Simulation summary

According to r²SCAN+rVV10, litharge (lead monoxide) (-1.5% uniaxial strain along [001]) has a volume of 19.7 Å³ per atom. When unstrained PbO (P4/nmm) is measured, the volume is 19.65 Å³/atom (30 K, diffraction).

At the rev-vdW-DF2 level, Bi2P2TiZr3 (P3m1) shows a volume of 21.3 Å³ per atom.

According to r²SCAN-L, GaGe2Nb4Sb4Si (I-42m) has a volume of 19.0 Å³ per atom.

At the PET-OMat-S+D3(BJ) (machine-learned potential) level, Al3Ga5Se7Te (P3m1) (-0.75% biaxial strain in the (0001) plane) shows a volume of 24.9 Å³ per atom.

At the r²SCAN level, AuBGeO4 (I-4) shows a volume of 12.2 Å³ per atom.

At the PBEsol level, Bi5O12Ti2 (C2/m) shows a volume of 13.9 Å³ per atom.

At the SCAN level, Sc2AlN3 (P-3m1) shows a volume of 10.3 Å³ per atom.

According to HSE06, AsCa2Mg2P3Sr2 (Cm) has a volume of 25.3 Å³ per atom.

At the SevenNet-0 (machine-learned potential) level, CoFe6Ni2Si3 (Imm2) shows a volume of 11.1 Å³ per atom.

According to r²SCAN, metacinnabar (mercuric sulfide) has a volume of 26.0 Å³ per atom. When HgS (F-43m) is measured, the volume is 25.05 Å³/atom (diffraction).

According to r²SCAN, AgSTl (Pnma) has a volume of 24.3 Å³ per atom.

According to r²SCAN, BaPbHf2O6 (Imm2) has a volume of 14.5 Å³ per atom.

According to LDA, B2NP (R3m) has a volume of 8.5 Å³ per atom.

According to PET-OMat-S (machine-learned potential), Al5AsN2P2 (R3m) (-1% uniaxial strain along [1-100]) has a volume of 16.7 Å³ per atom.

At the HSE06 level, AsCd2ClI2Mg (Pm) shows a volume of 35.5 Å³ per atom.

At the SOGGA level, Sc2Zn (Cmcm) shows a volume of 19.7 Å³ per atom.